First-principles data

Task: estimate the DFT (LDA) result for Ag in Fm-3m.
Answer: density of states within about 0.2 eV of the Fermi level 0.251 states/eV per atom, mean Fermi velocity 14.72 10⁵ m/s, shear modulus (Hill average) 38.59 GPa, Young's modulus (Hill average) 105.8 GPa, elastic constant C11 159.4 GPa and elastic constant C12 124.0 GPa
In the lab, it shows a shear modulus of 28 GPa (fcc), a Young's modulus of 75.8 GPa (fcc, average), a C11 of 124 GPa (fcc, 298 K) and a C12 of 90 GPa (fcc, single crystal).

Task: estimate the DFT-PBEsol result for AlGa3N3P in No. 8 (uniaxial [001] strain of -3%, laterally clamped).
Answer: density of states within about 0.2 eV of the Fermi level 0.015 states/eV per atom, energy relative to the unstrained cell 9.340 meV/atom and uniaxial stress, positive in tension -7.617 GPa

Task: estimate the DFT-PBE result for Al2AgTa in No. 139.
Answer: density of states within about 0.2 eV of the Fermi level 0.685 states/eV per atom and mean Fermi velocity 3.074 10⁵ m/s

Q: What does LDA (VWN) give for MnSn2 in I4/mcm (-1.5% biaxial strain in the (100) plane)?
A: The density of states within about 0.2 eV of the Fermi level is 0.601 states/eV per atom, the spin polarisation near the Fermi level is -30.81 % and the largest spin moment on one atom is 1.978 μB.
In experiments on unstrained MnSn2 (tetragonal, I4/mcm), the ordered moment is 2.33 μB (for Mn, 4.2 K).

Q: What does DFT (r2SCAN) give for PtTiSi2 in No. 31?
A: The density of states within about 0.2 eV of the Fermi level is 0.396 states/eV per atom.

Task: estimate the rSCAN result for NiCo2Fe3 in No. 164.
Answer: density of states within about 0.2 eV of the Fermi level 1.143 states/eV per atom, spin polarisation near the Fermi level -75.53 % and largest spin moment on one atom 3.046 μB

Task: estimate the DFT-PBEsol result for Pb2ScPS6 in No. 225.
Answer: density of states within about 0.2 eV of the Fermi level 0.461 states/eV per atom

Task: estimate the DFT-PBE result for Ru2MnGe in No. 225.
Answer: density of states within about 0.2 eV of the Fermi level 0.641 states/eV per atom, mean Fermi velocity 2.911 10⁵ m/s, spin polarisation near the Fermi level 92.83 % and largest spin moment on one atom 2.978 μB
In the lab, it shows an ordered moment of 3.8 μB (for Mn, neutron diffraction).

Task: estimate the DFT-PBEsol result for W2Ta in I4/mmm.
Answer: density of states within about 0.2 eV of the Fermi level 0.385 states/eV per atom and mean Fermi velocity 8.180 10⁵ m/s

Task: estimate the DFT-PBE result for Zr4TaC5 in I4/mmm (+1.6% uniaxial strain along [100], other dimensions held).
Answer: density of states within about 0.2 eV of the Fermi level 0.201 states/eV per atom

Q: What does DFT-PBEsol give for Fe6Ru in No. 12 (uniaxial [010] strain of -1.5%)?
A: The density of states within about 0.2 eV of the Fermi level is 1.012 states/eV per atom, the spin polarisation near the Fermi level is 22.50 %, the largest spin moment on one atom is 2.285 μB, the energy relative to the unstrained cell is 2.150 meV/atom and the uniaxial stress, positive in tension is -3.830 GPa.

Task: estimate the LAK result for antiperovskite InSc3B.
Answer: density of states within about 0.2 eV of the Fermi level 0.862 states/eV per atom

Q: What does DFT-PBE give for PtPdSi2 in Pmc21?
A: The density of states within about 0.2 eV of the Fermi level is 0.240 states/eV per atom.

Q: What does DFT (LDA) give for InAuSSe in No. 156 (remark: doubtful: the k-mesh, or the interpolation on it, may be too coarse)?
A: The density of states within about 0.2 eV of the Fermi level is 0.236 states/eV per atom.

Task: estimate the DFT-PBEsol result for NiPtCo6 in No. 187.
Answer: density of states within about 0.2 eV of the Fermi level 0.696 states/eV per atom, spin polarisation near the Fermi level -53.16 % and largest spin moment on one atom 1.686 μB

Task: estimate the DFT-PBE result for GaTi2 in No. 194 (uniaxial [11-20] strain of +2%, laterally clamped).
Answer: density of states within about 0.2 eV of the Fermi level 1.241 states/eV per atom, energy relative to the unstrained cell 4.063 meV/atom and uniaxial stress, positive in tension 4.042 GPa

Q: What does DFT-PBEsol give for Ni2Mn2N in No. 65?
A: The density of states within about 0.2 eV of the Fermi level is 0.756 states/eV per atom, the spin polarisation near the Fermi level is -25.68 % and the largest spin moment on one atom is 2.644 μB.

Task: estimate the PBE+D3(BJ) result for NbWSSe3 in P3m1 (+2% biaxial strain in the (0001) plane, other dimensions held).
Answer: density of states within about 0.2 eV of the Fermi level 0.503 states/eV per atom, energy relative to the unstrained cell 10.32 meV/atom and mean in-plane stress, positive in tension 4.227 GPa

Q: What does DFT (LDA) give for Sn4SiGe5 in No. 44 (ε_biax = +3% in the (001) plane)?
A: The density of states within about 0.2 eV of the Fermi level is 0.071 states/eV per atom, the energy relative to the unstrained cell is 14.23 meV/atom and the mean in-plane stress, positive in tension is 2.789 GPa.

Task: estimate the RPBE result for Zn2SrSb2 in No. 164 (uniaxial [11-20] strain of +3%, laterally clamped) (remark: doubtful).
Answer: density of states within about 0.2 eV of the Fermi level 0.042 states/eV per atom

Task: estimate the DFT-PBEsol result for Sn2SiC in Cm.
Answer: density of states within about 0.2 eV of the Fermi level 0.315 states/eV per atom

Q: What does rSCAN give for antiperovskite Sc3BPb?
A: The density of states within about 0.2 eV of the Fermi level is 0.222 states/eV per atom.

Q: What does DFT-PBE give for Cu2Ga3Al3 in P-4m2?
A: The density of states within about 0.2 eV of the Fermi level is 0.329 states/eV per atom.

Task: estimate the SCAN result for GaAuSe2 in No. 156.
Answer: density of states within about 0.2 eV of the Fermi level 0.268 states/eV per atom